How well do first-principles methods describe LiBaH3 (Pm-3m)?

Density. Calculations give 3.88 g/cm³ with r2SCAN+rVV10, 3.84 g/cm³ with r2SCANh, 3.89 g/cm³ with rev-vdW-DF2, 3.83 g/cm³ with r²SCAN, 3.972 g/cm³ with GGA-PBEsol and 3.82 g/cm³ with GGA-PBE. Experiment gives 3.756 g/cm³ (perovskite, X-ray powder diffraction).

Lattice constant a. Calculations give 3.949 Å with GGA-PBEsol. Measurements give 4.024 Å (X-ray powder diffraction) and 4.023 Å (inverse cubic perovskite, 298 K, XRD).